Simulation summary

formula & symmetry & system & theory & remark & result & experiment \\
\hline
Zr4HfCrN6 & C2/m & - & r2SCAN & - & a 12.42 Å; unit-cell parameter b 3.237 Å; c 8.130 Å; crystallographic density Dx 7.277 g/cm3; avg. NN distance rNN 2.073 Å; angle between the a and c axes of the conventional cell 108.4 degrees & - \\
Ir2NiCuAl6 & Amm2 & at 10 GPa & r2SCAN & - & a 4.325 Å; unit-cell parameter b 4.327 Å; c 13.72 Å; crystallographic density Dx 8.648 g/cm3; avg. NN distance rNN 2.506 Å; smallest first-neighbour distance of nickel 2.465 Å & - \\
Co₄PdSc₅ & P4/mmm & -1% (001) biaxial strain & r2SCAN & - & a 3.062 Å; c 16.37 Å; crystallographic density Dx 6.136 g/cm3; avg. NN distance rNN 2.691 Å; smallest first-neighbour distance of palladium 2.858 Å; longest Pd bond length in the first coordination shell 3.424 Å & - \\
In₃SSe₃ & R3̄m & - & r2SCAN & - & a 8.065 Å; c 19.95 Å; crystallographic density Dx 5.439 g/cm3; avg. NN distance rNN 2.658 Å & - \\
orthorhombic inverse perovskite Ca₃OSi & Pnma & - & HSE06 & - & a 6.654 Å; unit-cell parameter b 9.419 Å; c 6.674 Å; crystallographic density Dx 2.609 g/cm3; avg. NN distance rNN 2.513 Å; smallest first-neighbour distance of oxygen 2.365 Å & a = 6.666, b = 9.426, c = 6.676 Å (diffraction, on the paper's own axes) \\
InKS₂ & Pna2₁ & +2% (100) biaxial strain & r2SCAN & - & a 6.433 Å; unit-cell parameter b 10.91 Å; c 6.669 Å; crystallographic density Dx 3.094 g/cm3; avg. NN distance rNN 2.657 Å; smallest first-neighbour distance of sulfur 2.473 Å & - \\
P₂PbPd₇ & I4/mmm & +2.4% (001) biaxial strain & r2SCAN & - & a 4.096 Å; c 19.49 Å; crystallographic density Dx 10.30 g/cm3; avg. NN distance rNN 2.534 Å; smallest first-neighbour distance of lead 2.896 Å; longest Pb bond length in the first coordination shell 2.943 Å & - \\
C₄N₅Se₃ & P1̄ & +2% (001) biaxial strain & r2SCAN+D3(BJ) & - & a 4.360 Å; unit-cell parameter b 8.753 Å; c 10.03 Å; crystallographic density Dx 3.277 g/cm3; avg. NN distance rNN 1.476 Å; smallest first-neighbour distance of carbon 1.317 Å & - \\
N₄Rb₂TiW & I4̄ & - & HSE06 & - & a 5.923 Å; c 8.506 Å; crystallographic density Dx 5.105 g/cm3; avg. NN distance rNN 2.173 Å; smallest first-neighbour distance of tungsten 1.851 Å; longest W bond length in the first coordination shell 1.851 Å & - \\
Se₃Ta₂ & P2₁/m & - & r2SCAN & - & a 6.612 Å; unit-cell parameter b 3.425 Å; c 9.271 Å; crystallographic density Dx 9.780 g/cm3; avg. NN distance rNN 2.574 Å; angle between the a and c axes of the conventional cell 104.4 degrees & a = 6.495, b = 3.408, c = 9.206 Å (cell quoted from ICSD 42982, on the paper's own axes), density = 10.04 g/cm³ (Mo2S3 type, X-ray density, X-ray diffraction) \\
Al₅As₄In₂P₃ & R3m & pressurized to 2 GPa & r2SCAN & - & a 4.001 Å; c 68.83 Å; crystallographic density Dx 3.953 g/cm3; avg. NN distance rNN 2.426 Å; smallest first-neighbour distance of aluminum 2.338 Å; longest Al bond length in the first coordination shell 2.447 Å & - \\
Ge₂PbSi & Amm2 & +1.6% strain applied along the [100] axis & r2SCAN & - & a 4.210 Å; unit-cell parameter b 8.399 Å; c 11.90 Å; crystallographic density Dx 6.004 g/cm3; avg. NN distance rNN 2.494 Å; smallest first-neighbour distance of silicon 2.404 Å & - \\
C8H5BrN4 & P-1 & at 3 GPa & r2SCAN+D3(BJ) & - & a 3.515 Å; unit-cell parameter b 9.393 Å; c 11.14 Å; crystallographic density Dx 2.259 g/cm3; avg. NN distance rNN 1.224 Å; mean first-shell distance at the Br site 1.882 Å & - \\
indium niobate (InNbO₄) & P2/c & - & r2SCAN & - & a 4.862 Å; unit-cell parameter b 5.803 Å; c 5.158 Å; crystallographic density Dx 6.202 g/cm3; avg. NN distance rNN 1.955 Å; angle between the a and c axes of the conventional cell 91.03 degrees & a = 4.843, b = 5.771, c = 5.149 Å (powder X-ray diffraction at ambient conditions, on the paper's own axes) \\
S₄Sn₃Te₄Ti & C2 & +0.75% (100) biaxial strain & r2SCAN & - & a 12.87 Å; unit-cell parameter b 7.858 Å; c 7.781 Å; crystallographic density Dx 5.122 g/cm3; avg. NN distance rNN 2.633 Å; smallest first-neighbour distance of sulfur 2.415 Å & - \\
AgAlSe2 & P-4m2 & +3% biaxial strain in the (001) plane & HSE06 & - & a 4.064 Å; c 6.129 Å; crystallographic density Dx 4.803 g/cm3; avg. NN distance rNN 2.493 Å; smallest first-neighbour distance of aluminum 2.436 Å; longest Al bond length in the first coordination shell 2.436 Å & unstrained AgAlSe2 (chalcopyrite, I-42d): density = 5.07 g/cm³ (X-ray) \\
Fe₂Pt₂V & C2/m & - & PBEsol & doubtful & a 8.328 Å; unit-cell parameter b 3.728 Å; c 5.931 Å; crystallographic density Dx 13.97 g/cm3; avg. NN distance rNN 2.610 Å; angle between the a and c axes of the conventional cell 134.5 degrees & - \\
Co2RhNi2Al5 & Amm2 & -0.5% biaxial strain in the (010) plane & r2SCAN & - & a 2.832 Å; unit-cell parameter b 4.097 Å; c 20.35 Å; crystallographic density Dx 6.654 g/cm3; avg. NN distance rNN 2.453 Å; smallest first-neighbour distance of rhodium 2.490 Å & - \\
AlCo₃Mn₂ & Cmmm & -1% strain applied along the [001] axis & PBEsol & - & a 3.967 Å; unit-cell parameter b 11.91 Å; c 2.813 Å; crystallographic density Dx 7.838 g/cm3; avg. NN distance rNN 2.419 Å; smallest first-neighbour distance of aluminum 2.432 Å & - \\
Chevrel-phase Mo₆NpSe₈ & R3̄ & +1% (0001) biaxial strain & PBEsol & - & a 9.342 Å; c 11.78 Å; crystallographic density Dx 8.080 g/cm3; avg. NN distance rNN 2.543 Å; smallest first-neighbour distance of selenium 2.503 Å; longest Se bond length in the first coordination shell 3.027 Å & unstrained Mo6NpSe8 (rhombohedral, R-3): a = 9.45, c = 11.91 Å (hexagonal axes) \\
BiO₃Y & P3̄m1 & - & r2SCAN & - & a 3.740 Å; c 11.96 Å; crystallographic density Dx 7.930 g/cm3; avg. NN distance rNN 2.331 Å & - \\
Co2PtNiN & P4/mmm & at 10 GPa & r2SCAN & - & a 3.709 Å; c 3.793 Å; crystallographic density Dx 12.27 g/cm3; avg. NN distance rNN 2.017 Å; average distance from the Co site to its 2 nearest neighbors 1.855 Å & - \\
α-molybdenum(VI) oxide & Pnma & -0.8% (100) biaxial strain & r2SCAN+rVV10 & - & a 13.84 Å; unit-cell parameter b 3.658 Å; c 3.872 Å; crystallographic density Dx 4.879 g/cm3; avg. NN distance rNN 1.758 Å; smallest first-neighbour distance of oxygen 1.674 Å & MoO3 (orthorhombic layered alpha, Pnma): a = 3.958, b = 13.864, c = 3.698 Å (powder XRD, on the paper's own axes); unstrained MoO3 (molybdite, orthorhombic, Pnma): density = 4.692 g/cm³ (294 K) \\
Re₃S₆Se₄W₂ & Cm & pressurized to 2 GPa & r2SCAN+D3(BJ) & - & a 15.43 Å; unit-cell parameter b 3.152 Å; c 11.22 Å; crystallographic density Dx 8.747 g/cm3; avg. NN distance rNN 2.407 Å; smallest first-neighbour distance of selenium 2.455 Å & - \\
Cr₃Ir & Pm3̄n & pressurized to 5 GPa & r2SCAN & - & a 4.581 Å; crystallographic density Dx 12.03 g/cm3; avg. NN distance rNN 2.358 Å; smallest first-neighbour distance of iridium 2.561 Å; longest Ir bond length in the first coordination shell 2.561 Å; volume change -1.572 % & Cr3Ir (A15, Pm-3n) at ambient pressure: a = 4.668 Å \\
AuLaSiZn₂ & Imm2 & - & r2SCAN & - & a 4.267 Å; unit-cell parameter b 4.300 Å; c 10.55 Å; crystallographic density Dx 8.488 g/cm3; avg. NN distance rNN 2.642 Å & - \\
Co3GeSi & Cmcm & -1.6% biaxial strain in the (001) plane & PBEsol & - & a 2.753 Å; unit-cell parameter b 11.44 Å; c 7.308 Å; crystallographic density Dx 8.013 g/cm3; avg. NN distance rNN 2.283 Å; smallest first-neighbour distance of silicon 2.245 Å & - \\
InAl4N2P3 & R3m & -1% biaxial strain in the (0001) plane & HSE06 & - & a 3.605 Å; c 45.03 Å; crystallographic density Dx 3.378 g/cm3; avg. NN distance rNN 2.098 Å; smallest first-neighbour distance of phosphorus 2.280 Å; longest P bond length in the first coordination shell 2.527 Å & - \\
MgCdHg2Se4 & P-1 & -1.2% biaxial strain in the (010) plane & r2SCAN & - & a 4.568 Å; unit-cell parameter b 7.118 Å; c 13.29 Å; crystallographic density Dx 6.695 g/cm3; avg. NN distance rNN 2.529 Å; smallest first-neighbour distance of mercury 2.496 Å & - \\
C₄OS₅ & Pc & pressurized to 8 GPa & HSE06+D3 & - & a 3.520 Å; unit-cell parameter b 9.781 Å; c 8.197 Å; crystallographic density Dx 2.683 g/cm3; avg. NN distance rNN 1.518 Å; smallest first-neighbour distance of carbon 1.212 Å & C4OS5 (Pc): a = 3.964, b = 11.021 Å (single crystal, 294 K, single-crystal X-ray diffraction, on the paper's own axes) \\
Ba₃MgSr₅ & Imm2 & +1.5% (010) biaxial strain & r2SCAN & - & a 5.134 Å; unit-cell parameter b 13.60 Å; c 14.07 Å; crystallographic density Dx 2.955 g/cm3; avg. NN distance rNN 4.029 Å; smallest first-neighbour distance of magnesium 3.945 Å & - \\
WTa3Te8 & P-6m2 & - & r2SCAN+rVV10 & - & a 3.652 Å; c 28.25 Å; crystallographic density Dx 8.893 g/cm3; avg. NN distance rNN 2.780 Å; smallest first-neighbour distance of tungsten 2.747 Å; longest W bond length in the first coordination shell 2.747 Å & - \\